DFT results

Compound & Symmetry & Case & Theory & Result & lab value \\
\hline
RbLaF$_{4}$ & R$\bar{3}$m & -0.8% biaxial strain parallel to (0001) & LDA & length of lattice vector a 4.119 Å; c-axis lattice parameter 21.46 Å; volumetric mass density 4.745 g/cm³; average nearest-neighbor distance ⟨d$_{NN}$⟩ 2.394 Å; shortest bond length from Rb to its first coordination sphere 2.721 Å; maximum distance from Rb to its first-shell neighbors 3.029 Å & - \\
TiTa & Cmmm & +2.4% uniaxial strain parallel to [100] & GGA-PBE & length of lattice vector a 3.355 Å; lattice parameter b 4.597 Å; c-axis lattice parameter 4.598 Å; volumetric mass density 10.71 g/cm³; average nearest-neighbor distance ⟨d$_{NN}$⟩ 2.846 Å; shortest bond length from Ta to its first coordination sphere 2.846 Å & - \\
Pt$_{6}$GeSi$_{2}$ & P$\bar{6}$2m & - & GGA-PBE & length of lattice vector a 6.673 Å; c-axis lattice parameter 3.561 Å; volumetric mass density 15.71 g/cm³; average nearest-neighbor distance ⟨d$_{NN}$⟩ 2.447 Å & - \\
CoNi$_{3}$Al$_{4}$ & P4/mmm & pressure: 6 GPa & GGA-PBEsol & length of lattice vector a 2.816 Å; c-axis lattice parameter 11.35 Å; volumetric mass density 6.328 g/cm³; average nearest-neighbor distance ⟨d$_{NN}$⟩ 2.441 Å; shortest bond length from Al to its first coordination sphere 2.432 Å; maximum distance from Al to its first-shell neighbors 2.455 Å & - \\
KLiS & P6$_{3}$/mmc & - & GGA-PBEsol & length of lattice vector a 4.186 Å; volumetric mass density 1.943 g/cm³; average nearest-neighbor distance ⟨d$_{NN}$⟩ 2.700 Å & - \\
Na2CoGeO4 & Pmn21 & -1% biaxial strain in the (100) plane & GGA-PBEsol & length of lattice vector a 6.408 Å; lattice parameter b 6.147 Å; c-axis lattice parameter 5.300 Å; volumetric mass density 3.842 g/cm³; average nearest-neighbor distance ⟨d$_{NN}$⟩ 1.905 Å; shortest bond length from Ge to its first coordination sphere 1.760 Å & - \\
Na2AuNbO4 & P-6m2 & - & GGA-PBE & length of lattice vector a 3.635 Å; c-axis lattice parameter 10.81 Å; volumetric mass density 5.366 g/cm³; average nearest-neighbor distance ⟨d$_{NN}$⟩ 2.072 Å & - \\
LaZrNO$_{2}$ & Pmma & pressure: 2.5 GPa & r²SCAN & length of lattice vector a 5.965 Å; lattice parameter b 3.971 Å; c-axis lattice parameter 6.010 Å; volumetric mass density 6.442 g/cm³; average nearest-neighbor distance ⟨d$_{NN}$⟩ 2.149 Å; shortest bond length from La to its first coordination sphere 2.412 Å & - \\
ordered Ga$_{0.5}$Al$_{0.5}$N & P$\bar{6}$m2 & - & GGA-PBE & length of lattice vector a 3.321 Å; c-axis lattice parameter 4.520 Å; volumetric mass density 4.798 g/cm³; average nearest-neighbor distance ⟨d$_{NN}$⟩ 1.917 Å & - \\
NaCl-type indium(II) telluride & - & - & GGA-PBE & length of lattice vector a 6.287 Å; volumetric mass density 6.480 g/cm³; average nearest-neighbor distance ⟨d$_{NN}$⟩ 3.143 Å; shortest bond length from In to its first coordination sphere 3.143 Å; maximum distance from In to its first-shell neighbors 3.143 Å & a = 6.18 Å (cubic rocksalt, 300 K, powder X-ray diffraction); InTe (I4/mcm): density = 6.29 g/cm³ (298 K) \\
CoNi & P4/mmm & -0.75% biaxial strain parallel to (001) & GGA-PBEsol & length of lattice vector a 2.425 Å; c-axis lattice parameter 10.50 Å; volumetric mass density 9.487 g/cm³; average nearest-neighbor distance ⟨d$_{NN}$⟩ 2.425 Å; shortest bond length from Ni to its first coordination sphere 2.425 Å; maximum distance from Ni to its first-shell neighbors 2.459 Å & - \\
Sn$_{2}$Ge$_{2}$SSe$_{3}$ & Pm & - & r²SCAN+rVV10 & length of lattice vector a 4.571 Å; lattice parameter b 3.912 Å; c-axis lattice parameter 11.16 Å; volumetric mass density 5.423 g/cm³; average nearest-neighbor distance ⟨d$_{NN}$⟩ 2.580 Å; cell angle beta (conventional cell) 90.02 degrees & - \\